First-principles data

| compound | space group | system | theory | remark | result | observed |
|---|---|---|---|---|---|---|
| B2GaInN4 | P2/m, No. 10 | - | MACE-MPA-0 (machine-learned potential) | without LO-TO splitting | maximum zone-center phonon frequency (no LO-TO splitting) 1711 cm^-1 | - |
| HfO6SnSr2 | C2/m, No. 12 | at p = 4 GPa | HSE06@PBE | - | calculated Eg^dir 6.308 eV | - |
| LiOSV | P3m1, No. 156 | - | r2SCAN | - | ⟨vF⟩ 2.555 10⁵ m/s | - |
| Sb2Te3 | Pnma, No. 62 | - | HSE06@PBE | - | calculated Eg 0.66 eV | Sb2Te3 (R-3m): band gap = 0.3 eV (300 K) |
| fcc Ti | - | - | r2SCAN | - | average volume per atom 17.4 Å^3/atom | Ti (P63/mmc): volume = 17.66 Å³/atom (diffraction) |
| Al2LaLuO6 | P-3m1, No. 164 | - | PBE | - | hole effective mass mh* harmonically averaged over directions 1.753 m_e | - |
| trigonal Se | P3221 | +0.5% biaxial strain in the (0001) plane | r2SCAN+rVV10 | - | average volume per atom 27.0 Å^3/atom | unstrained Se (P3221): volume = 27.10 Å³/atom (diffraction) |
| Se2Ta | - | two-dimensional crystal, uniaxial strain εxx = +0.75%, x ∥ shortest lattice vector | MACE-MPA-0 (machine-learned potential) | - | strain energy Es 0.416 meV/atom; σ2D (uniaxial, tensile positive) 0.506 N/m | - |
| Ba2CaO9Ti3 | Amm2, No. 38 | biaxial ε∥ = -0.75%, (001) plane | rigid-ion Morse (force field) | doubtful | average volume per atom 12.2 Å^3/atom | - |
| CdI2-type HfS2 | - | biaxial ε∥ = -1.5%, (0001) plane | PBE+D3(BJ) | without LO-TO splitting | maximum zone-center phonon frequency (no LO-TO splitting) 342 cm^-1 | unstrained HfS2 (1T, P-3m1): highest zone-centre phonon = 340.2 cm⁻¹ (300 K, Raman scattering) |
| CdO3Sn | C2/m, No. 12 | - | SCAN | doubtful | hole effective mass mh* harmonically averaged over directions 2.683 m_e | - |
| GeSbScTe4 | R3m, No. 160 | - | rVV10 | - | ρ_calc 5.697 g/cc; mean nearest-neighbour distance 2.967 Å; unit-cell parameter a 4.265 Å; lattice parameter c 41.61 Å; average distance from the Sc site to its 6 nearest neighbors 2.999 Å | - |
| HfO9Sr3Ti2 | P4/mmm, No. 123 | biaxially strained by +1% in the (100) plane, cell otherwise fixed | PBEsol | - | conduction-band effective mass 0.62 m_e | - |
| N2SiZn | R3m, No. 160 | biaxial ε∥ = +0.5%, (0001) plane | MACE-MPA-0 (machine-learned potential) | - | average volume per atom 10.9 Å^3/atom | - |
| NaBiZr2O6 | R3 | - | PBEsol | without LO-TO splitting | maximum zone-center phonon frequency (no LO-TO splitting) 762 cm^-1 | - |
| InSn | P63/mmc | - | MACE-MPA-0 (machine-learned potential) | - | lowest optical-branch frequency at the BZ center (negative for an imaginary mode) 61.98 cm^-1 | - |